Computed values

Formula & Symmetry & Case & lab value & Theory & Remark & Result \\
\hline
tetragonal KNa$_2$VO$_4$ & I$\bar{4}$2m & Ba incorporated on the Na sublattice, 1 of 8 replaced & - & PBEsol & - & total magnetic moment per cell 1 μB; maximum atom-resolved spin moment 0.182 μB \\
Hf2ZrTaFe8 & P3m1 & - & - & r2SCAN & - & D(E) averaged from about 0.4 eV below to about 0.4 eV above E$_F$ 0.592 states/eV per atom; near-E$_F$ spin polarization 9.21 %; maximum atom-resolved spin moment 2.601 μB \\
monoclinic NaCr$_5$Se$_8$ & C2/m & neutral interstitial Se, 28-atom supercell & - & r²SCAN+rVV10 & - & total magnetic moment per cell 30 μB; maximum atom-resolved spin moment 3.234 μB \\
rhombohedral MgYRh$_4$Sb$_2$ & R$\bar{3}$m & - & - & PBEsol & - & lowest optical phonon frequency at Γ (imaginary shown as negative) 62.16 cm-1 \\
ZrTiSe4 & P2/m & Sn substituting for Se (next to 1 Ti and 2 Zr), 1 in 16 & - & r²SCAN+rVV10 & - & substitutional energy 2.8 eV \\
Ge-III & - & (100) slab, film thickness: 8.9 Å, termination: H & - & r2SCAN & - & electron affinity χ 3.8 eV \\
tetragonal BaRuIrAs$_2$ & I$\bar{4}$m2 & - & - & r2SCAN & - & mean atomic volume 22 Å3/atom \\
tetragonal YbOBr & P4/nmm & Cl incorporated on the Br sublattice, 1 of 8 replaced & - & HSE06+D3(BJ) & doubtful; 4f levels left out & theoretical maximum gap around the Fermi energy 5.565 eV \\
ZnAlAsS & R3m & - & - & PET-OMAD-S+D3(BJ) (machine-learned potential) & - & single-crystal elastic constant C44 30.25 GPa; VRH Poisson's ratio 0.301; longitudinal wave speed c$_L$ in a polycrystal 5.463 km/s; shear sound speed (polycrystalline) 2.915 km/s; θ$_D$^el 354.4 K \\
rhombohedral MgHgZn$_2$S$_4$ & R3m & (11$\bar{2}$0) slab, 9.8 Å thick & - & r2SCAN & - & VBM depth below vacuum 6.0 eV \\
monoclinic Li$_3$SbNi$_2$O$_6$ & C2/m & (010) slab, 8.9 Å thick & - & r2SCAN & - & electron affinity χ 3.5 eV \\
orthorhombic Y$_3$Pt$_2$Si$_3$ & Cmcm & (110) slab, 7.8 Å thick & - & r2SCAN & - & D(E) averaged from about 0.2 eV below to about 0.2 eV above E$_F$ 0.619 states/eV per atom \\
trigonal Co$_5$Pd & P$\bar{3}$m1 & (10$\bar{1}$0) slab, 6.6 Å thick & - & HISS & doubtful: the cells may be in different spin or electronic states, so their differences needn't come from the stated change & electron work function 4.2 eV \\
hexagonal TlBr & P6$_3$/mmc & (10$\bar{1}$0) slab, 11.6 Å thick & - & HSE06 & - & mean distance to the closest neighbouring atom 3.301 Å; separation of the film's two opposite outermost atomic planes 10.20 Å; smallest interatomic separation 3.248 Å \\
orthorhombic In$_3$PAs$_2$ & Imm2 & (100) slab, 6.4 Å thick & bulk In3PAs2 (alloy, F-43m): band gap = 0.7 eV (0 K, transmission edge and photoluminescence) & HSE06 & - & theoretical min. direct gap 1.548 eV \\
9R-BaGeO$_3$ & - & - & - & LDA & - & effective mass of electrons 0.33 m₀ \\
trigonal LuAgTe$_2$ & P$\bar{3}$m1 & (10$\bar{1}$0) slab, 11.1 Å thick & - & PBEsol & - & electron affinity χ 4.4 eV \\
cubic RuPd$_7$ & Fm$\bar{3}$m & neutral O at an interstitial site, 32-atom supercell & - & LDA & - & D(E) averaged from about 0.4 eV below to about 0.4 eV above E$_F$ 1.569 states/eV per atom \\
tetragonal ScPd$_2$Cu & P4/mmm & - & - & PBEsol & - & D(E) averaged from about 0.4 eV below to about 0.4 eV above E$_F$ 0.393 states/eV per atom \\
monoclinic LaY$_2$ScO$_6$ & Cm & - & - & r2SCAN & - & ΔE$_f$ -3.7 eV per atom \\
cubic LiScAuAl & F$\bar{4}$3m & (110) slab, 9.0 Å thick & - & HSE06 & - & theoretical band-gap energy 0.0 eV \\
MoFe4Pt & F-43m & neutral Fe-on-Pt antisite, 24-atom cell, from the pure elements & - & PET-OMat-S (machine-learned potential) & - & energy of formation 0.9 eV \\
rock-salt ScS & Fm-3m & O substituting for S, 1 in 16 & - & LDA & - & D(E) averaged from about 0.4 eV below to about 0.4 eV above E$_F$ 0.559 states/eV per atom \\
HfTi4C5 & C2/m & - & - & r2SCAN & - & unit cell dimension a 10.31 Å; length of lattice vector b 3.113 Å; unit-cell parameter c 7.617 Å \\